When a free-standing 2D crystal of MoTe<sub>2</sub> is calculated with HSE, the electron affinity (EA) is 3.8 eV.
When the (100) VMoGe<sub>4</sub> surface (P2<sub>1</sub>/m, monoclinic) (12.6 Å film) is calculated with PET-MAD-S 1.6 (machine-learned potential), the surface formation energy is 1.8 J/m^2.
We ran MACE-MPA-0 (machine-learned potential) on the (100) ordered Ba<sub>0.5</sub>Sr<sub>0.5</sub>HfO<sub>3</sub> surface (I-42m, tetragonal) (5.9 Å film) and found that its surface formation energy is 1.0 J/m^2.
In the lab, Mg0.5Zn0.5O (alloy, P63mc) shows a band gap of 4.5 eV (film). We ran GGA-PBE on the (110) ordered Mg<sub>0.5</sub>Zn<sub>0.5</sub>O surface (P4/mmm, tetragonal) (4.3 Å film) and found that its calculated minimum direct band gap is 2.451 eV.
We ran HSEsol on the (11-20) GaAlNP surface (R3m, rhombohedral) (5.3 Å film) and found that its calculated minimum direct band gap is 1.699 eV.
We ran LAK on C substituting for N (site 2 of 8) in GeSi2N4 (Pm) (12.5% C) and found that its calculated widest DOS gap near the Fermi level E<sub>F</sub> is 2.458 eV and its calculated energy gap between occupied and unoccupied states is 0.000 eV.
When the (111) CoPd<sub>3</sub> surface (Pm-3m, cubic) (8.9 Å film) is calculated with LDA (VWN) (remark: doubtful), the N(E) within ~0.2 eV of E<sub>F</sub> is 1.749 states/eV per atom.
When a slab cut parallel to the (001) plane of NiSi (about 8 Å thick, with Pt for the outermost Ni) is calculated with PW91, the work function Φ is 4.7 eV.
When Ge at the Ga position (Ge<sub>Ga</sub>) (site 2 of 3) in ordered In<sub>0.25</sub>Ga<sub>0.75</sub>N (P3m1, trigonal) (16.7% Ge) is calculated with r²SCAN, the calculated energy gap between occupied and unoccupied states is 0.000 eV.
We ran DFT-LDA on the (110) Na<sub>3</sub>Cl<sub>2</sub>Br surface (I4/mmm, tetragonal) (8.6 Å film) and found that its calculated minimum direct band gap is 4.576 eV.
When Cu at the Ir position (Cu<sub>Ir</sub>) in Zr<sub>2</sub>Ir (I4/mcm, tetragonal) (1 in 8) is calculated with DFT-LDA (remark: doubtful: it includes the strain energy of another functional's geometry), the ΔE<sub>sub</sub> is 1.6 eV.
When ilmenite-type ZnSnO<sub>3</sub> is calculated with rigid-ion Morse (force field), the V/N is 11 Å³/atom.
When Sc2AsPO8 (I-4m2) is calculated with GGA-PBEsol, the V/N is 11 Å³/atom.
We ran DFT-LDA on NbCo<sub>2</sub>Al (P4/mmm, tetragonal) and found that its N(E) within ~0.2 eV of E<sub>F</sub> is 0.748 states/eV per atom and its average electron speed at the Fermi level is 3.821 10⁵ m/s.
When ordered Ga<sub>0.5</sub>Al<sub>1.5</sub>BAs<sub>3</sub> (Cm, monoclinic) is calculated with r2SCAN+rVV10, the CBM effective mass is 0.24 m_0.
When a neutral O interstitial in HfTiSi4 (F222) (36-atom cell) is calculated with GGA-PBEsol, the N(E) within ~0.4 eV of E<sub>F</sub> is 0.324 states/eV per atom.